Simulation summary

[PET-MAD-S 1.6 (machine-learned potential)] Ba2BiNbO6 (space group P4/mmm), 8 GPa: volume = 15 Å³ per atom
[PBE] hexagonal WO3 (space group P6/mmm): volume = 15 Å³ per atom [measured: volume 14.99 Å³/atom (diffraction)]
[SevenNet-l3i5 (machine-learned potential)] Al2SnO5 (space group Pnma): volume = 12 Å³ per atom
[PBEsol] Sc2GaAlN4 (space group Imm2): volume = 10 Å³ per atom
[vdW-DF-C09] AuAg7InSn (space group Pm): volume = 18 Å³ per atom
[MACE-MPA-0 (machine-learned potential)] RuCoAl2 (space group I4/mmm), under uniaxial strain of -1% in the [100] direction: volume = 13 Å³ per atom
[PBEsol] GeSi2N4 (space group P21/m), -3% biaxial strain in the (001) plane: volume = 11 Å³ per atom
[PBE] Sr2ZrNbO6 (space group P4/mmm): volume = 14 Å³ per atom